First-principles data

Task: estimate the r2SCANh result for AlB2-type VB2.
Answer: total magnetic moment per atom 0.03 μB per atom

Task: estimate the HSEsol result for tetragonal Mn1 Pt1 (P4/mmm) (remark: in its own antiferromagnetic order).
Answer: total magnetic moment per atom 0.00 μB per atom

Q: What does r2SCAN0 give for Fe3P (I-4)?
A: The total magnetic moment per atom is 2.33 μB per atom.
In experiments on it, the saturation moment per atom is 1.381 μB (magnetization extrapolated to infinite field and 0 K).

Q: What does PBE+D3 give for orthorhombic HoFeO3 (remark: in its own antiferromagnetic order; 4f moments left out)?
A: The total magnetic moment per atom is 0.00 μB per atom.
In the lab, it shows a saturation moment per atom of 0.0082 μB (orthoferrite, in a saturating field, weak ferromagnetic moment of canted antiferromagnet).

Q: What does r2SCAN+D3 give for BaHo2CuO5 (Pnma) (remark: in its own antiferromagnetic order; 4f moments left out)?
A: The total magnetic moment per atom is 0.00 μB per atom.

Task: estimate the optB88-vdW result for hexagonal Sc5 Sn3 (P6_3/mcm).
Answer: total magnetic moment per atom 0.00 μB per atom

Task: estimate the B3LYP result for tetragonal Cr1 O4 Y1 (I4_1/amd) (remark: in its own antiferromagnetic order).
Answer: total magnetic moment per atom 0.00 μB per atom

Q: What does DFT (r2SCAN) give for LaIr3 (R-3m)?
A: The total magnetic moment per atom is 0.00 μB per atom.